Compound; Space group; experimental value; Method; Result
Na2CoO3; Cmc21; -; r2SCAN; "density 3.03 g/cc; cohesive energy per atom 4.02 eV/atom"
Ni2MnO4; Imma; -; r²SCAN+U; volume per atom 10.1 Å3/atom
V3Re3FeSi; R3m; -; r2SCAN; formation energy per atom -0.35 eV/atom
LiVF3; Fddd; -; r²SCAN+rVV10; formation energy per atom -3.06 eV/atom
Mg2NBr; R-3m; -; r2SCAN; volume per atom 15.2 Å3/atom
NaB(OH)4; P212121; NaB(OH)4 (P21/c): volume 8.88 Å³/atom (diffraction); r²SCAN+rVV10; volume per atom 8.0 Å3/atom
K4RhO5; I4; -; HSE06; volume per atom 17.8 Å3/atom
NaAlC; P4/nmm; -; AFQMC on cohesion (with the RPA's size correction); "auxiliary-field QMC cohesive energy E_coh 3.99 eV/atom; fraction of the cohesive energy due to electron correlation 38 %"